{"compound": "CsFeCrTe3", "space_group": "Cmcm", "method": "r2SCAN+rVV10", "calculated E_g [eV]": 0.00}
{"compound": "NaAgMnTe2", "space_group": "Fdd2", "method": "r2SCANh", "calculated E_g [eV]": 2.45}
{"compound": "Cs2MgSnTe4", "space_group": "I-42m", "method": "HSE06 hybrid DFT", "calculated E_g [eV]": 1.84}
{"compound": "Li4GeO4", "space_group": "P-43m", "method": "HSE06 hybrid DFT", "calculated E_g [eV]": 6.11}
{"compound": "BaGa2Te4", "space_group": "Cccm", "method": "HSE06 hybrid DFT", "calculated E_g [eV]": 1.21}
{"compound": "cubic Laves phase SrIr2", "experiment": "band gap 0 eV (a metal, no gap)", "method": "r2SCAN meta-GGA", "calculated E_g [eV]": 0.00}
{"compound": "Cs4KLiGa2F12", "space_group": "R-3m", "method": "HSE06 hybrid DFT", "calculated E_g [eV]": 8.69}
{"compound": "Cs2RbInCl6", "space_group": "R3", "method": "HSE06 hybrid DFT", "calculated E_g [eV]": 5.31}